Cr3 N2 (R-3c, #167)
functional: HSE06
volume: 8.7 Å^3/atom

As1 Ru3 (Pm-3n, #223)
functional: HSE06
electronic density of states near the Fermi level (within about 0.2 eV): 0.928 states/eV per atom

As1 In7 P2 Sb4 (R3m, #160)
functional: PET-MAD-S 1.6 (machine-learned potential)
arithmetic mean of the Voigt and Reuss shear moduli: 22.10 GPa
aggregate Young's modulus Y (VRH): 57.68 GPa
C11: 82.29 GPa
C12: 33.11 GPa
C13: 30.02 GPa
C33: 93.41 GPa

ordered W<sub>0.75</sub>Mo<sub>0.25</sub>N (Fdd2, #43)
functional: PET-OMAD-S (machine-learned potential)
arithmetic mean of the Voigt and Reuss shear moduli: 115.8 GPa
aggregate Young's modulus Y (VRH): 313.0 GPa
largest normal-mode wavenumber at the simulation cell's Brillouin-zone center: 532.6 cm⁻¹
relative energy E<sub>rel</sub> (reference: Imm2 ordering): 1.177 meV atom⁻¹
VRH Poisson's ratio: 0.351
longitudinal wave speed c<sub>L</sub> in a polycrystal: 5.891 km s⁻¹

Ag4CoAl5 (P4/mmm)
functional: PBEsol
volume: 15.1 Å^3/atom

C2 Hf1 N2 Ta1 Ti2 (C2/m, #12)
functional: PBEsol
volume: 10.5 Å^3/atom

KHf2PbS6 (C2/c)
functional: MACE-MPA-0 (machine-learned potential)
compression modulus: 14 GPa

ordered In<sub>0.5</sub>Al<sub>0.5</sub>Se (Cm, #8)
functional: HSE06
theoretical energy gap: 1.28 eV

Cr1 N6 Nb3 Zr2 (P3m1, #156), spins alternating (0001) planes
functional: HSE06
net magnetization: 0.00 μB per atom

In1 Rb1 Te1 (Cmcm, #63)
functional: optB88-vdW
remark: doubtful: it includes the strain energy of another functional's geometry
enthalpy of formation: -0.73 eV per atom

C1 Cr1 N2 W2 (I4/mmm, #139)
functional: HISS
theoretical energy gap: 0.00 eV

Cr1 H6 Li3 (C2/m, #12)
functional: PBEsol
net magnetization: 0.30 μB per atom

MoPd5Te (P4/mmm)
functional: MACE-MPA-0 (machine-learned potential)
enthalpy of formation: -0.11 eV per atom

Ac1 In1 O1 Te2 (P4/nmm, #129)
functional: PBEsol
volume: 27.3 Å^3/atom

As1 Hg1 Sb1 (P3m1, #156)
functional: SevenNet-0 (machine-learned potential)
remark: doubtful: it includes the strain energy of another functional's geometry
energy difference ΔE with respect to the R3m phase: 14.32 meV atom⁻¹

SnGeSe2 (P4/mmm)
functional: LDA
enthalpy of formation: -0.26 eV per atom

MnPd (P4/mmm), +2% biaxial strain in the (001) plane
functional: PBEsol+DMFT
remark: not the ground state
maximum PM-phase persistent d-shell moment: 3.939 μ_B
maximum instantaneous local moment of a d shell: 4.022 μ_B

Sr2NiCuP2 (P-6m2)
functional: PBEsol
compression modulus: 81 GPa

Ca1 Se3 Sr2 (Cmcm, #63), +1.12% shear strain between [001] and [010]
functional: HSE06
theoretical energy gap: 2.63 eV

C<sub>6</sub>NH<sub>6</sub>Br<sub>3</sub> (P2<sub>1</sub>/m, #11), -2% biaxial strain in the (001) plane
functional: MACE-MPA-0+D3(BJ) (machine-learned potential)
volume: 14.0 Å^3/atom
expt.: unstrained C6NH6Br3 (P21/m): volume = 14.00 Å³/atom (133 K, diffraction)

Cu9 Ge1 Zn2 (P4/mmm, #123)
functional: r2SCAN
compression modulus: 148 GPa

B6 Cr1 Nb1 Ta4 (P2/m, #10)
functional: r2SCAN
⟨d<sub>NN</sub>⟩ (B site, 6-fold coordination): 2.263 angstrom

Al2 Fe1 Mn3 Zn2 (Fmmm, #69)
functional: HSE06
remark: doubtful
enthalpy of formation: -0.10 eV per atom

Cs1 La1 O1 Te1 (R3m, #160)
functional: HSE06
theoretical density: 5.711 g/cm³
mean nearest-neighbour distance: 2.942 angstrom
unit-cell parameter a: 4.119 angstrom
unit-cell parameter c: 24.66 angstrom
⟨d<sub>NN</sub>⟩ (O site, 3-fold coordination): 2.525 angstrom